First-principles data

Crystal & Space group & System & Functional & Result & lab value \\
\hline
AgIrS$_2$ & No. 164 & cell parameters taken from NaIrS$_2$ & DFT-LDA & elastic tensor component C$_{11}$ 169.2 GPa; elastic tensor component C$_{12}$ 77.04 GPa; elastic tensor component C$_{13}$ 78.78 GPa; elastic tensor component C$_{33}$ 94.09 GPa; elastic tensor component C$_{44}$ -11.04 GPa & - \\
β-NiZn & No. 221 & - & r²SCAN & cell volume per atom 11.6 Å3/atom & volume 12.30 Å³/atom (diffraction) \\
CoCu$_4$ & No. 84 & - & EAM (force field) & elastic tensor component C$_{44}$ 83.48 GPa; Poisson's ratio (Hill) 0.321; polycrystalline P-wave velocity 4.784 km/s; shear sound speed (polycrystalline) 2.459 km/s; Debye temperature derived from elastic moduli 361.2 K & - \\
Sr$_2$SBr$_2$ & No. 166 & - & evGW0@r²SCAN & calculated energy gap 6.00 eV & - \\